DFT results

Formula; Symmetry; System; experiment; Functional; Remark; Result
YNi2Ge2(100) surface; I4/mmm, no. 139; 8.1 Å thick; -; PBE; -; workfunction 4.2 eV
HfSnO4; Pmn21; In substituting for Sn, 1 in 4; -; r2SCAN; doubtful: it includes the strain energy of another functional's geometry; substitutional energy 2.5 eV
NaSnP; P6_3mc, no. 186; V_{Na}^{×} defect, pure-element reservoirs, 24-atom supercell; -; r2SCAN; doubtful; E_form 1.7 eV
CsRbNi2Cl6; P-6m2; -; -; PBE+U; -; net spin moment 0.4 Bohr magnetons per atom
β-MoSi2; P6222; -; -; SCAN; -; "computed widest band gap in the vicinity of the Fermi level 0.253 eV; computed E_gap (HOMO-LUMO) 0.253 eV"
In3PAs2(100) surface; C2, no. 5; 18.9 Å thick; -; LDA; -; CBM depth below vacuum 4.6 eV
NbWS3Se; P1, no. 1; -; -; r2SCAN+D3(BJ)+SOC; -; DOS near EF (about ±0.4 eV) 0.420 states/eV per atom
HfGeSi2N4O2; P1, no. 1; -; -; PBE; -; "mass density 4.707 g/cm3; nearest-neighbor distance averaged over all atoms 1.742 angstrom; a-axis lattice constant 5.182 angstrom; lattice constant b 5.527 angstrom; length of lattice vector c 5.530 angstrom; Ge–neighbour distance averaged over the 4 closest atoms 1.829 angstrom"
hafnium(IV) telluride (HfTe2); P-3m1, no. 164; two-dimensional structure, 1L nanosheet; -; revPBE; -; workfunction 4.6 eV
Ge2InSbTe5; P3m1, no. 156; Bi_{Te} defect (site 3 of 5), 1 out of 20; -; LDA; doubtful: it includes the strain energy of another functional's geometry; substitutional energy 0.6 eV
Y4InN5(010) surface; Immm, no. 71; 9.7 Å thick; -; PBE; -; computed lowest direct bandgap 0.866 eV
ordered In0.25Ga0.75S; -; two-dimensional structure; -; PBE; doubtful; VBM depth below vacuum 6.2 eV
Pt2Ni3(001) surface; C2/m, no. 12; 4.1 Å thick; -; PBEsol; -; specific surface energy 2.5 J/m^2
AlGaBP3; Pm, no. 6; -; -; HSE06@PBE; -; computed electronic band gap 1.6 eV
GeHfO4(100) surface; Cmmm, no. 65; 9.8 Å thick; -; WC; -; VBM depth below vacuum 7.7 eV
PbSnO2; P4/nmm, no. 129; two-dimensional structure, 2 monolayers; -; rev-vdW-DF2; -; CBM depth below vacuum 3.7 eV
NbWS2Se2; Cm; -; -; PBE+rVV10L; -; DOS near EF (about ±0.2 eV) 0.495 states/eV per atom
silver diphosphide (AgP2); P2_1/c, no. 14; (001) facet, 7.1 Å thick; -; PBE; -; VBM depth below vacuum 5.1 eV
tantalum(V) oxide (Ta2O5); Cmmm, no. 65; -; Ta2O5 (Pmmm): volume = 12.73 Å³/atom (diffraction); PBEsol; -; average volume per atom 14 A^3/atom
thallium lead triiodide (TlPbI3); Cmcm, no. 63; (110) facet, 17.5 Å thick; -; PBEsol; -; specific surface energy 0.2 J/m^2
rutile ZnF2; P42/mnm; -; band gap = 7.0 eV; LDA; -; "computed widest band gap in the vicinity of the Fermi level 3.306 eV; computed E_gap (HOMO-LUMO) 3.306 eV"
ordered Mg0.75Zn0.25O; Pm-3m, no. 221; V_{Zn}^{×} defect, 32 atoms/cell; -; revTPSS; -; largest atomic spin magnetic moment 0.134 Bohr magnetons
Sn2Ge6SeS7; Cm, no. 8; -; -; rev-vdW-DF2; -; effective mass of electrons 0.24 m_0
Fe3CoB2; Fmm2, no. 42; biaxially strained by +1.6% in the (010) plane (tetragonal {110}); -; r2SCAN; -; "DOS near EF (about ±0.4 eV) 0.549 states/eV per atom; spin polarization near EF -43.27 %; largest atomic spin magnetic moment 2.334 Bohr magnetons"
Ca3Ag3As2P; P-62m, no. 189; -; -; SevenNet-0 (machine-learned potential); -; average volume per atom 21 A^3/atom
fluorite-type platinum dialuminide(111) surface; -; 13.6 Å thick; -; revPBE; doubtful; DOS near EF (about ±0.2 eV) 0.453 states/eV per atom
B2 NiMn; -; Pt_{Ni} defect, x_Pt = 6.25%; -; PBEsol; -; "a-axis lattice constant 2.884 angstrom; ⟨d⟩ from the doped site to its 8 NNs 2.562 angstrom; lattice volume change on a per-atom basis 1.494 %"
WGeSi; I4mm, no. 107; -; -; PBEsol; -; "elastic constant C13 103.1 GPa; elastic constant C33 455.8 GPa; elastic constant C44 177.7 GPa; ν (Hill average) 0.188; speed of sound (longitudinal, polycrystalline) 6.260 km/s; transverse wave speed cT in a polycrystalline solid 3.880 km/s"
ordered Hf0.5Ti0.5N; P-3m1, no. 164; -; -; PBE; -; DOS near EF (about ±0.4 eV) 0.433 states/eV per atom
HfTaCN; R3m, no. 160; V_{N}^{×} defect, 28 atoms/cell; -; PBEsol; -; DOS near EF (about ±0.4 eV) 0.318 states/eV per atom
Sc2Pb; P63/mmc; -; -; LDA; -; DOS near EF (about ±0.2 eV) 1.654 states/eV per atom
monoclinic hafnium dioxide; P2_1/c, no. 14; -; -; r2SCAN; -; closest atom–atom distance 2.034 angstrom